## MgVO2 [C2/m], +1% uniaxial strain along [100]
HSE06 results
highest zone-center phonon frequency of the computed cell: 571.7 1/cm
maximum local spin moment: 2.357 μB
strain energy Es: 0.764 meV per atom
axial stress under uniaxial loading (tensile positive): 2.560 GPa

## CoZr2Ge [P21/m]
PBEsol results
V/N: 17 A^3/atom

## InPd3Pt4 [I4/mmm], keeping the Pt4Pd3Al lattice
r2SCAN results
average nearest-neighbor distance: 2.734 Å
⟨d⟩ from the In site to its 12 NNs: 2.771 Å

## wurtzite CdTe [P63mc]
PBEsol results
remark: without LO-TO splitting
maximum zone-center phonon frequency (no LO-TO splitting): 143 1/cm
lab value: CdTe (F-43m): highest zone-centre phonon 141 cm⁻¹ (Raman scattering)

## Al4Ag [I4/mmm]
r2SCAN results
lattice constant a: 2.857 Å
lattice parameter c: 19.80 Å
volumetric mass density: 4.432 g/cm³
average nearest-neighbor distance: 2.822 Å

## AlSb3S2Se4 [Cm]
DD-r2SCANH+SOC results
calculated band gap Eg: 2.2 eV

## ordered InP0.4As0.6 [I-4m2]
PET-OMat-S (machine-learned potential) results
V/N: 28 A^3/atom

## gadolinium oxyselenide [P-3m1]
HSE06 results
calculated band gap Eg: 3.1 eV
lab value: band gap 3.6 eV (powder)